First-principles data

- Ta$_2$AgNaCs$_4$S$_8$ (space group F222, no. 22): DFT (PBE) V/N 35.2 A^3/atom
- scheelite-type WPbO$_4$ (space group I4$_1$/a, no. 88): DFT (PBE) V/N 15.9 A^3/atom [lab value: volume 14.81 Å³/atom (290 K, diffraction)]
- Ga2AlSbAs2 (space group Cm): DFT (PBEsol) V/N 24.7 A^3/atom
- CaSb$_2$ (space group Cmcm, no. 63): DFT (PBEsol) V/N 27.1 A^3/atom
- V$_2$ZrO$_6$H$_2$ (space group P$\bar{3}$m1, no. 164): MACE-MPA-0+D3(BJ) (machine-learned potential) (remark: doubtful: it relaxed to a cell whose proportions differ from the given one's by over 8%) V/N 17.0 A^3/atom
- ScInN2 (space group C2/m): PET-MAD-S 1.6 (machine-learned potential) V/N 11.9 A^3/atom
- AlB5P5N (space group P31m): PET-MAD-S 1.6 (machine-learned potential) V/N 11.8 A^3/atom
- ZrPbO$_3$ (space group P4mm, no. 99): PBE+U V/N 15.0 A^3/atom [lab value: ZrPbO3 (Pbam): volume 14.27 Å³/atom (100 K, diffraction)]
- LiMg2Ga (space group Fm-3m): DFT (PBE) V/N 18.7 A^3/atom [lab value: volume 17.72 Å³/atom (diffraction)]
- CuAu-ordered GaAs$_{0.5}$P$_{0.5}$ (space group P$\bar{4}$m2, no. 115): DFT (PBEsol) V/N 21.8 A^3/atom
- Ni2B (space group I4/mcm): DFT (PBEsol) V/N 8.5 A^3/atom [lab value: volume 8.82 Å³/atom (diffraction)]
- Mo$_2$WCoSi$_8$ (space group Immm, no. 71): DFT (PBEsol) V/N 13.0 A^3/atom